Simulation summary

| Crystal | Symmetry | measured | Method | Remark | Result |
|---|---|---|---|---|---|
| Co12Y2As7 | No. 174 | Co12Y2As7 (P63/m): saturation moment per atom 0.18 μB (powder, 1.8 K, SQUID magnetometry at 7 T) | r2SCAN | - | net magnetic moment μ 0.5 μ_B/atom |
| CuRh6Sc5 | No. 71 | - | r2SCAN | - | incompressibility 155 GPa |
| MgB12 | No. 225 | MgB12 (phase not stated): density 2.46 g/cm³ (293 K) | r2SCAN | - | shear modulus 178 GPa; Young's modulus (Y) 416 GPa; Poisson ratio 0.17; mass density 2.50 g cm⁻³; inverse volume compressibility 209 GPa; elastic anisotropy (universal index) 0.76 |
| CdGa2TeO6 | C2/c | - | r2SCAN | - | nearest-neighbour Ga–O distance 1.82 angstrom; nearest-neighbour Te–O distance 1.97 angstrom; nearest-neighbour Cd–O distance 2.20 angstrom |
| TbPdGe2 | Immm | - | r2SCAN | - | colour parameter L* 77; a* 2; color parameter b* 2; chroma C* 3 |
| Gd2PbI2 | No. 164 | - | r2SCAN+rVV10 | - | mean energy of the filled gadolinium 4f states measured from the valence band edge -5.90 eV; per-atom electron population of the occupied I(5p) states 5.3; mean energy of the filled iodine 5p states measured from the valence band edge -3.93 eV |
| In4IrRh3 | No. 123 | - | r2SCAN | - | incompressibility 179 GPa |
| Ga8Ag3La3 | No. 71 | - | r2SCAN | - | ε′(633 nm) 0.90; imaginary part of the relative permittivity at 633 nm 28 |
| SrAuZnGa2 | I-4m2 | - | r2SCAN | metallic, and in good metals electrons carry most of the heat | B/G 2.66; longitudinal elastic wave velocity (vl) 3.60 km/s; shear-wave speed cs 1.80 km/s; vm 2.02 km/s; θ_Debye 219 K; minimal lattice thermal conductivity (k_min) 0.53 W m-1 K-1 |
| In2MnGeO6 | No. 146 | - | r2SCAN+U shifted to the HSE06 gap | - | RI (long-wavelength limit) 1.99; high-frequency relative permittivity 3.98; real part of the complex refractive index at 589 nm 2.05; long-wavelength birefringence 0.047; birefringence at 589 nm 0.058; direct absorption onset at α = 1 μm⁻¹ 3.23 eV |
| Sn2Zn2La | No. 139 | - | r2SCAN | - | ⟨q_Bader⟩(La) 1.44 e; ⟨q_Bader⟩(Zn) 0.00 e; ⟨q_Bader⟩(Sn) -0.71 e |
| Pt7Zr | No. 139 | - | r2SCAN | - | average atomic basin volume of zirconium from Bader analysis 11.1 Å3; average atomic basin volume of platinum from Bader analysis 16.5 Å3 |
| Pt3Ni2 | No. 166 | - | r2SCAN | - | Fermi-level DOS projected onto Ni 3d orbitals (per eV per Ni atom) 0.30; Fermi-level DOS projected onto Pt 5d orbitals (per eV per Pt atom) 0.46 |
| MgAg6Au5 | C2/m | - | r2SCAN | - | average atomic basin volume of magnesium from Bader analysis 5.8 Å3; average atomic basin volume of silver from Bader analysis 17.1 Å3; average atomic basin volume of gold from Bader analysis 20.0 Å3 |
| Ni4TiSc3 | No. 123 | - | r2SCAN | - | V/N 15 Å3/atom |
| CoPdAs | P4/nmm | - | r2SCAN | - | interband contribution to ε2 at 3 eV 13; interband contribution to ε2 at 5 eV 6.7 |
| Al2Co | No. 123 | - | r2SCAN | - | theoretical band gap 0.0 eV |
| Mn2O5P | No. 15 | - | r2SCAN+U | - | theoretical minimum direct band gap 0.81 eV |
| WNb3Ta4 | No. 53 | - | r2SCAN | - | absorption cross section per unit volume of a small sphere in water from 400 to 700 nm 14 μm²/μm³; absorption cross section per unit volume of a small sphere in water from 700 to 1350 nm 5.2 μm²/μm³ |
| MoV6Nb | No. 38 | - | r2SCAN | - | bare plasma frequency ωpl 4.09 eV; rms band velocity at the Fermi level 2.65 ×10⁵ m/s; bulk resistivity × electron mean free path 8.54 ×10⁻¹⁶ Ω m²; lowest free-carrier plasma energy 2.98 eV; Drude plasma energy (maximum over directions) 5.42 eV; ρλ product along the best axis 5.14 ×10⁻¹⁶ Ω m² |
| C14H13CuN2O6P | No. 2 | - | r2SCAN+rVV10 | - | net magnetic moment μ 0.0 μ_B/atom |
| Ru5TaZr4 | No. 123 | - | r2SCAN | - | ε′(633 nm) 7.4; imaginary part of the relative permittivity at 633 nm 22 |
| Hg5Eu | No. 65 | - | r2SCAN | - | bare plasma frequency ωpl 4.48 eV; rms band velocity at the Fermi level 6.42 ×10⁵ m/s; bulk resistivity × electron mean free path 16.7 ×10⁻¹⁶ Ω m²; lowest free-carrier plasma energy 4.10 eV; Drude plasma energy (maximum over directions) 4.75 eV; ρλ product along the best axis 15.3 ×10⁻¹⁶ Ω m² |
| ordered Ta0.5Nb1.5Se3 | No. 182 | - | r2SCAN | - | net magnetic moment μ 0.0 μ_B/atom |
| Ga8Rh3Yb3 | No. 71 | - | r2SCAN | - | bandwidth of hyperbolic dispersion 0.00 eV; average imaginary part of the interband relative permittivity (800–2500 nm) 44 |
| Pd3Mg2P2 | No. 12 | - | r2SCAN | - | second-order elastic constant C11 133 GPa; second-order elastic constant C12 94.9 GPa; second-order elastic constant C13 81.8 GPa; second-order elastic constant C22 163 GPa; second-order elastic constant C23 100 GPa; second-order elastic constant C33 237 GPa |
| AgP3S6 | No. 13 | - | r2SCAN+rVV10 | - | m* of holes at 15° from the a-axis 3.9 m_0; hole effective mass perpendicular to that direction 1.0 m_0 |
| TiBeKTe3 | No. 11 | - | r2SCAN+rVV10 | - | net magnetic moment μ 0.2 μ_B/atom |
| AlZnCu2 | No. 123 | - | r2SCAN | - | colour parameter L* 82; a* -2; color parameter b* -3; chroma C* 4 |
| CaNTe | No. 14 | - | r2SCAN+rVV10 | - | valence-band separation Ev1 − Ev2 0.02 eV |
| VTi2O5 | No. 63 | - | r2SCAN+U | - | μ0M 0.38 T; spin polarization at EF 100 % |
| K3B5O10H2 | No. 43 | - | r2SCAN | - | ⟨q_Bader⟩(K) 0.89 e; ⟨q_Bader⟩(H) 0.65 e; ⟨q_Bader⟩(B) 2.42 e; ⟨q_Bader⟩(O) -1.60 e |